Simulation summary

rhombohedral Mg$_{2}$CaHgTe$_{4}$ in R3m, #160 | r²SCAN (remark: doubtful: it includes the strain energy of another functional's geometry) | formation energy: -0.92 eV per atom
tetragonal KInSn$_{2}$O$_{6}$ in P4/mmm, #123 | MACE-MPA-0 (machine-learned potential) | formation energy: -1.52 eV per atom
orthorhombic Y$_{2}$Sc$_{5}$GaN$_{8}$ in C222, #21 | LDA | formation energy: -1.99 eV per atom
rhombohedral NiAg in R$\bar{3}$m, #166 | rev-vdW-DF2 (remark: doubtful: it includes the strain energy of another functional's geometry) | formation energy: 0.27 eV per atom
tetragonal Fe$_{2}$CoNi in P4/mmm, #123 | LAK (remark: doubtful: it includes the strain energy of another functional's geometry) | formation energy: -0.06 eV per atom
tetragonal Sr$_{3}$Ti$_{2}$HfO$_{9}$ in P4/mmm, #123 | r²SCAN (remark: doubtful: it includes the strain energy of another functional's geometry) | formation energy: -3.54 eV per atom
cubic Zr$_{3}$NbC$_{4}$ in Pm$\bar{3}$m, #221 | LDA (remark: doubtful: it includes the strain energy of another functional's geometry) | formation energy: -0.87 eV per atom
GeAs2S2Te2 in Imm2 | PET-OMat-S (machine-learned potential) | formation energy: 0.04 eV per atom
tetragonal Sr$_{2}$ZrSnO$_{6}$ in P4/mmm, #123 | r²SCAN (remark: doubtful: it includes the strain energy of another functional's geometry) | formation energy: -3.06 eV per atom
rhombohedral Al$_{6}$N$_{5}$As in R32, #155 | rVV10 | formation energy: -0.75 eV per atom
cubic Tl$_{2}$SeBr$_{6}$ in Fm$\bar{3}$m, #225 | SCAN (remark: doubtful: it includes the strain energy of another functional's geometry) | formation energy: -0.67 eV per atom
rhombohedral ScInAl$_{2}$O$_{6}$ in R3, #146 | PBEsol | formation energy: -2.86 eV per atom
InN in P-6m2 | PBE | formation energy: 0.68 eV per atom [experimental value: InN (P63mc): formation enthalpy -17 kJ/mol (298 K, Barin thermochemical tables)]
monoclinic HfSiO$_{4}$ (hafnium silicate) in P2$_{1}$/c, #14 | PBEsol | formation energy: -3.10 eV per atom [experimental value: HfSiO4 (hafnon (zircon structure), I41/amd): formation enthalpy -2050.6 kJ/mol (298 K, drop solution calorimetry)]
tetragonal Hf$_{2}$ZrNbO$_{8}$ in P$\bar{4}$m2, #115 | MACE-MPA-0 (machine-learned potential) | formation energy: -3.34 eV per atom
triclinic YSc$_{2}$InN$_{4}$ in P1, #1 | PET-OMat-S (machine-learned potential) | formation energy: -1.32 eV per atom
trigonal TaReS$_{3}$Te in P3m1, #156 | PBE+D3(BJ) | formation energy: -0.52 eV per atom
hexagonal Rb$_{2}$Zn$_{3}$N$_{2}$Te in P6/mmm, #191 | MACE-MPA-0 (machine-learned potential) | formation energy: -0.18 eV per atom
hexagonal Li$_{6}$CoSn$_{2}$ in P$\bar{6}$2m, #189 | LDA (remark: doubtful: it includes the strain energy of another functional's geometry) | formation energy: -0.06 eV per atom
rhombohedral NiZnTi$_{2}$O$_{6}$ in R3, #146 | WC (remark: doubtful: it includes the strain energy of another functional's geometry) | formation energy: -2.42 eV per atom
orthorhombic Cr$_{2}$ZrTiN$_{4}$ in Pmm2, #25 | PBEsol | formation energy: -1.23 eV per atom
BiAlO3 in R-3c | PBE (remark: doubtful: it includes the strain energy of another functional's geometry) | formation energy: -1.90 eV per atom
monoclinic FeCoPt in C2/m, #12 | MACE-MPA-0 (machine-learned potential) | formation energy: -0.08 eV per atom
cubic PtAg$_{4}$ in Im$\bar{3}$m, #229 | PET-OMat-S (machine-learned potential) | formation energy: 0.38 eV per atom
orthorhombic GeO (germanium monoxide) in Cmce, #64 | rVV10 | formation energy: -1.17 eV per atom [experimental value: GeO (phase not stated): formation enthalpy -62.6 kcal/mol (298.15 K, brown form)]
rhombohedral AuInO$_{2}$ in R$\bar{3}$m, #166 | LDA | formation energy: -1.21 eV per atom
trigonal In$_{4}$GaAlN$_{6}$ in P3m1, #156 | LDA (remark: doubtful: it includes the strain energy of another functional's geometry) | formation energy: -0.61 eV per atom
RuCo in Pm | RPBE (remark: doubtful: it includes the strain energy of another functional's geometry) | formation energy: 0.21 eV per atom
tetragonal Pb$_{2}$HfTiO$_{6}$ in I4/m, #87 | PBE (remark: doubtful: it includes the strain energy of another functional's geometry) | formation energy: -2.36 eV per atom
monoclinic PbSi$_{5}$C$_{5}$Sn in Cm, #8 | r²SCAN (remark: doubtful: it includes the strain energy of another functional's geometry) | formation energy: 0.50 eV per atom
orthorhombic IrP$_{4}$ in Immm, #71 | LDA (remark: doubtful: it includes the strain energy of another functional's geometry) | formation energy: 0.03 eV per atom
orthorhombic ZrVN$_{2}$ in Pmm2, #25 | r²SCAN | formation energy: -1.28 eV per atom